Calculations on half-Heusler RuZrTe with DD-r²SCANH with spin-orbit coupling yield an excess of the least direct gap over the band gap by DD-r2SCANH of 0.00 eV.
Calculations on D8m V₅Si₃ with PBEsol yield a volume of 12.7 Å³ per atom. In the lab, it shows a volume of 13.21 Å³/atom (diffraction).
With r2SCAN, we obtain for AlPdPr [P6̄2m] (remark: 4f moments left out) a net moment of 0.00 μB per atom.
Calculations on GaZnAgTe₃ [I4̄2d] with DD-RSH-CAM with spin-orbit coupling yield a calculated excess of the least direct gap over the band gap by DD-RSH-CAM of 0.00 eV.
With HSE06, we obtain for CaGeB₂O₆ [R3̄] a calculated least direct gap of 6.94 eV and a calculated band gap with spin-orbit coupling of 6.70 eV.
Calculations on a neutral O vacancy in MgNiSnO4 [Imma] (O-rich) with r2SCAN yield a defect formation energy of 4.56 eV.
With evGW0, we obtain for Ga₄SrO₇ [C2/c] a calculated band gap of 5.52 eV.
Calculations on Bi2Al4O9 [Pbam] with HSE06 yield a volume of 11.9 Å³ per atom. Experimentally, it has a volume of 11.90 Å³/atom (diffraction).
With r²SCAN+rVV10, we obtain for a (110)-oriented surface of cassiterite (SnO₂) a semilocal electron affinity of 6.30 eV and a semilocal ionisation energy of 8.32 eV. In experiments on SnO2 (P42/mnm), the electron affinity is 4.45 eV and the ionisation energy is 8.6 eV.
Calculations on the (012) surface of Ir3Si2 [Pnma] with r2SCAN (remark: perhaps lowered by a distortion) yield a surface energy of 1.76 J/m².
With r²SCAN+rVV10, we obtain for a (201̄)-oriented surface of P [C2/m] (remark: perhaps lowered by a distortion) a surface energy of 0.14 J/m².
With r2SCAN, we obtain for Zn₄Rh₂Li₃ [P3̄m1] a density of 6.72 g/cm³, an energy above competing phases of 4 meV/atom, a cohesive energy of 2.76 eV/atom and a states at Fermi level of 0.31 per eV per atom.
Calculations on a (101̄0)-oriented surface of SnRb₂As₂Se₆ [P3̄] with r²SCAN+rVV10 (remark: a learned potential puts a cut that couldn't be used 0.13 J/m² lower) yield a semilocal ionisation energy of 6.23 eV and a semilocal electron affinity of 5.38 eV.
With r2SCAN, we obtain for carbon at an interstitial site in SrSiO₃ [P1̄] a volume that one added C atom takes up of 13.0 Å³ and a change of the cell's net moment with one C atom added of 2 μB.
Calculations on the (11-20) surface of HgInPSe [R3m] with r²SCAN+rVV10 yield a semilocal electron affinity of 5.03 eV and a semilocal ionisation energy of 5.33 eV.
Calculations on GaFe₁₅Ge₄ [P4/mmm] with r2SCAN yield a largest atomic moment of 2.74 μB, a magnetisation of 1.82 T, a size of the spin polarisation at Fermi level of 18 % and a lead of parallel spins over the best other order of 45 meV per magnetic atom.